trigonal PtS2 [No. 164], 2D sheet, N = 4 layers | MS2 | EA 4.83 eV
trigonal WMoAl10 [No. 149], neutral vacant Al site (site 5 of 5), 36-atom supercell, referenced to the pure elements | DFT-PBEsol | formation energy 1.89 eV
W2Mo [P-3m1], neutral Mo-on-W antisite, 27-atom cell | DFT-r2SCAN | density of electronic states g(E) within roughly 0.4 eV on either side of the Fermi level 0.485 states/eV per atom
tetragonal TiNbRu2 [No. 123], (110) face, 6.6-Å-thick slab | DFT-PBEsol | E_vac − EF 4.30 eV
rhombohedral MgAl2O4 [No. 160], Si substitutional on Al (4-fold site), 1/8 substitution | PET-OMat-S (machine-learned potential) | ΔE_sub 3.71 eV
YSc2InN4 [R3m], neutral In-on-Y antisite, 32-atom cell | r²SCAN+rVV10 | computed largest eigenvalue gap in the neighborhood of the Fermi level 1.280 eV | computed electronic gap between occupied and empty levels 1.280 eV
Pb2Pt2S3Se5, 2D sheet | DFT-PBEsol (remark: doubtful) | VBM depth below vacuum 5.77 eV
rhombohedral InAlAsSb [No. 160] | DFT-r2SCAN | density of electronic states g(E) within roughly 0.4 eV on either side of the Fermi level 0.408 states/eV per atom
Sc4AlGaN6 [C2/m], (010) surface, 13.8 Å film | DFT-PBE (remark: doubtful: it includes the strain energy of another functional's geometry) | specific surface energy 2.50 J/m2
rhombohedral TaMoS2Se2 [No. 160], P substitutional on Se (next to 3 Mo), 1/8 substitution | PBE+D3(BJ) | ΔE_sub 1.22 eV
BiSbSe3, Ti substituting for Bi in a sheet, 1 in 4 | DFT-HSE06 (remark: doubtful: the run may have ended in a false, metastable or unconverged electronic or spin state) | EA 4.59 eV
trigonal CoNi2Si6 [No. 164], (11-20) face, 7.6-Å-thick slab | DFT (LDA) | E_vac − EF 5.04 eV
orthorhombic Ga4AlP5 [No. 44], (100) face, 7.8-Å-thick slab | DFT-r2SCAN | specific surface energy 0.94 J/m2
cubic LiAg2Cd [No. 225], (110) face, 6.9-Å-thick slab | DFT-PBE | specific surface energy 0.70 J/m2
monoclinic InSb3Te6 [No. 8], 2D sheet, 1 monolayer | PBE+D3(BJ) (remark: doubtful) | VBM depth below vacuum 5.02 eV
trigonal NbSi5C6 [No. 156], B substitutional on C (site 3 of 6), 16.7% B doping | DFT-r2SCAN | density of electronic states g(E) within roughly 0.4 eV on either side of the Fermi level 0.051 states/eV per atom
orthorhombic GeSiO4 [No. 31], (100) face, 8.4-Å-thick slab | HSE06@PBE | EA 5.38 eV
rhombohedral ScTe2Sb3Se [No. 160], (11-20) face, 10.4-Å-thick slab | DFT-PBE | E_vac − EF 4.13 eV
CdCl2, Sb substitutional on Cd in a sheet, 25% Sb doping | DFT-PBEsol | VBM depth below vacuum 5.02 eV
hexagonal LaRu3B2 [No. 191], C substitutional on B, 1/12 substitution | PET-OMAD-S (machine-learned potential) | ΔE_sub 0.88 eV
Si3H, neutral vacant Si site (site 2 of 3) in a sheet, 32-atom host supercell | PBE+D3 (remark: doubtful) | total magnetization of the cell 0.143 Bohr magnetons | largest atomic spin magnetic moment 0.009 Bohr magnetons
BaSrNF [R3m] | DFT-PBEsol | me* 0.67 m_e
Hf2NbN3 [P-3m1], Ta substituting for Nb, 1 in 4 | DFT-PBE | ΔE_sub 0.26 eV
cubic MgZnRh4O8 [No. 216] | DFT-PBE | computed band-gap energy 0.82 eV
rhombohedral CrCl3, 2D sheet, 1 monolayer | rVV10 | EA 4.97 eV
rhombohedral AgAl3 [No. 166] | vdW-DF-C09 (remark: doubtful) | mean Fermi velocity ⟨vF⟩ 9.848 10⁵ m/s
CaCo2As2, (101) surface slab, thickness: approx. 7 Å, indexing: ordered cell | DFT (LDA) | E_vac − EF 4.70 eV
zinc-blende ZnO, (110) face, 9.7-Å-thick slab | HSE06@PBE | computed min. direct gap 2.782 eV [measured: bulk ZnO (zinc blende, F-43m): band gap 3.27 eV]
beta-FeB | DFT-PBE | cell volume per atom 8.0 Å³/atom [measured: volume 8.23 Å³/atom (300 K, diffraction)]
tetragonal ZrO2, (100) face, 5.4-Å-thick slab | vdW-DF-cx | computed band-gap energy 2.51 eV [measured: bulk ZrO2 (tetragonal, P42/nmc): band gap 5.8 eV]
tetragonal PbF2 [No. 92], (001) face, 6.0-Å-thick slab | HSE06@PBE | computed band-gap energy 5.40 eV [measured: bulk PbF2 (phase not stated): band gap 5.8 eV (300 K)]
CrSi2 [P6422], neutral Cr vacancy, 27-atom cell | LAK | computed electronic gap between occupied and empty levels 0.000 eV